Calculated properties

Q: What does r2SCAN give for rhombohedral Ga₂Al₃N₅ (R3m) (at 4 GPa)?
A: The calculated smallest direct gap is 3.523 eV.
In experiments on Al0.6Ga0.4N (alloy, wurtzite, P63mc), the band gap is 4.72 eV (film, 295 K, optical transmission).

Q: What does mBJ give for tetragonal In₄C₂SSe (I4̄)?
A: The directionally averaged hole effective mass (harmonic mean) is 0.278 m_e.

Task: estimate the r2SCAN result for CsSrH2F (P4/mmm).
Answer: calculated VBM–CBM gap 3.18 eV

Task: estimate the LDA result for monoclinic TiMoS₄ (Pm).
Answer: calculated VBM–CBM gap 0.00 eV